First-principles data

* trigonal In7GaSe4S4 (P3m1), uniaxial [0001] strain of +1.5%: rev-vdW-DF2 volume per atom 28.0 Å³ per atom
* orthorhombic PbSnTe2 (Amm2): rev-vdW-DF2 volume per atom 32.8 Å³ per atom
* monoclinic Ir4Mn (C2/m), pressurized to 8 GPa: CHGNet 0.3.0 (machine-learned potential) volume per atom 13.6 Å³ per atom
* rhombohedral Zn3InBiSe6 (R3): SevenNet-0 (machine-learned potential) volume per atom 28.0 Å³ per atom
* tetragonal CuCr2S4 (I41/amd), -2% equibiaxial strain in (001): SevenNet-0 (machine-learned potential) volume per atom 16.8 Å³ per atom; vs experiment: unstrained CuCr2S4 (Fd-3m): volume = 16.88 Å³/atom (diffraction)
* trigonal RbCuGaF6 (P312): MS-B86bl volume per atom 17.3 Å³ per atom
* cubic Sr6TaO8 (Fm-3m), -3% equibiaxial strain in (001): PBEsol volume per atom 16.4 Å³ per atom
* monoclinic Ga2Al2N3P (Cm), uniaxial [001] strain of -1%: PET-OMat-S (machine-learned potential) volume per atom 13.3 Å³ per atom
* orthorhombic CaRuCuSi2 (F222), F222 ordering: PBEsol volume per atom 16.1 Å³ per atom
* tetragonal Ba4Co4SiGe3 (I4mm): r²SCAN volume per atom 27.0 Å³ per atom
* hexagonal ZrCo3B2 (P6/mmm): SevenNet-l3i5 (machine-learned potential) volume per atom 10.4 Å³ per atom; vs experiment: volume = 10.39 Å³/atom (diffraction)
* tetragonal Mn2Fe2PtNi3 (I4mm): PBEsol volume per atom 11.4 Å³ per atom